First-principles data

1. tetragonal ZrGeO$_4$ (I$\bar{4}$m2, No. 119): DFT (PBEsol) E$_f$ -2.49 eV atom⁻¹
2. trigonal Sn$_4$Si$_3$C (P3m1, No. 156): DFT-LDA (remark: doubtful: it includes the strain energy of another functional's geometry) E$_f$ 0.63 eV atom⁻¹
3. cubic SrCd$_4$La (F$\bar{4}$3m, No. 216): PET-MAD-S 1.6 (machine-learned potential) E$_f$ -0.36 eV atom⁻¹
4. cubic CoCu (Pm$\bar{3}$m, No. 221): r2SCAN meta-GGA (remark: doubtful: it includes the strain energy of another functional's geometry) E$_f$ 0.31 eV atom⁻¹
5. Mo3ReS8 (P-6m2): DFT-LDA (remark: doubtful: it includes the strain energy of another functional's geometry) E$_f$ -0.92 eV atom⁻¹
6. monoclinic Ni$_3$Ag$_3$Sn$_2$ (Pm, No. 6): DFT (PBE) E$_f$ 0.07 eV atom⁻¹
7. rhombohedral Hf$_5$CB$_4$ (R$\bar{3}$m, No. 166): MACE-MPA-0 (machine-learned potential) E$_f$ -0.53 eV atom⁻¹
8. tetragonal Ba$_2$Zr$_2$Co$_3$O$_8$ (I4/mmm, No. 139): DFT (PBEsol) E$_f$ -1.92 eV atom⁻¹
9. Ge4 Ir1 Ni2 Pd1 (Pm): rSCAN (remark: doubtful: it includes the strain energy of another functional's geometry) E$_f$ -0.32 eV atom⁻¹
10. monoclinic PdRu$_3$Ge$_2$Si$_2$ (Pm, No. 6): DFT (PBEsol) E$_f$ -0.50 eV atom⁻¹
11. tetragonal Cr$_2$As (P4/nmm, No. 129): DFT (PBEsol) (remark: doubtful) E$_f$ -0.07 eV atom⁻¹
12. RuCu (Cmmm): DFT (PBE) (remark: doubtful: it includes the strain energy of another functional's geometry) E$_f$ 0.41 eV atom⁻¹
13. hexagonal RhCo (P$\bar{6}$m2, No. 187): r2SCAN meta-GGA (remark: doubtful: it includes the strain energy of another functional's geometry) E$_f$ 0.01 eV atom⁻¹
14. orthorhombic NbVN$_2$ (Pmm2, No. 25): LAK E$_f$ -1.13 eV atom⁻¹
15. CoNi3Al4 (R3): DFT (PBEsol) E$_f$ -0.58 eV atom⁻¹
16. L12 ScPd$_3$ (Pm$\bar{3}$m, No. 221): DFT (PBE) E$_f$ -0.84 eV atom⁻¹
17. In3P2Sb (P3m1): PET-OMAD-S (machine-learned potential) E$_f$ -0.11 eV atom⁻¹
18. monoclinic AgGaB$_4$C$_4$ (P2/m, No. 10): PET-MAD-S 1.6 (machine-learned potential) E$_f$ 0.13 eV atom⁻¹
19. rhombohedral PtNi$_3$Ge$_4$ (R3, No. 146): DFT (PBEsol) E$_f$ -0.23 eV atom⁻¹
20. orthorhombic MoZr$_4$N$_5$ (Immm, No. 71): SevenNet-0 (machine-learned potential) E$_f$ -1.36 eV atom⁻¹
21. TaNb2Ni9 (P63mc): DFT (PBE) E$_f$ -0.22 eV atom⁻¹
22. trigonal BiSb$_5$Te$_6$ (P3m1, No. 156): PBE+D3(BJ) E$_f$ -0.13 eV atom⁻¹
23. orthorhombic PbCdSe$_2$ (Pmn2$_1$, No. 31): PET-MAD-S 1.6 (machine-learned potential) E$_f$ -0.66 eV atom⁻¹
24. monoclinic Ge$_3$Si$_3$N$_8$ (C2, No. 5): DFT (PBE) (remark: doubtful) E$_f$ -0.42 eV atom⁻¹
25. Ni2NBr (P-4m2): DFT-LDA E$_f$ -0.01 eV atom⁻¹
26. monoclinic InCuO (C2/m, No. 12): DFT (PBEsol) E$_f$ -0.44 eV atom⁻¹
27. cubic CoPt (Pm$\bar{3}$m, No. 221): RPBE E$_f$ 0.06 eV atom⁻¹ [measured: CoPt (P4/mmm): formation enthalpy = -25 kJ/mol (thermochemical compilation)]
28. CrVO4-type VPO4 (Cmcm): DFT (PBEsol) (remark: not the ground state) E$_f$ -2.31 eV atom⁻¹
29. Zr3TiC4 (Pm-3m): DFT-LDA (remark: doubtful: it includes the strain energy of another functional's geometry) E$_f$ -0.86 eV atom⁻¹
30. tetragonal RuRhAl$_2$ (P4/mmm, No. 123): DFT-LDA E$_f$ -0.92 eV atom⁻¹
31. antifluorite Na2S (Fm-3m): DFT (PBEsol) (remark: doubtful: it includes the strain energy of another functional's geometry) E$_f$ -1.07 eV atom⁻¹ [measured: formation enthalpy = -364.8 kJ/mol, or -1.26 eV/atom (298 K)]
32. BiPSeTe2 (R3m): PET-MAD-S 1.6+D3(BJ) (machine-learned potential) E$_f$ -0.07 eV atom⁻¹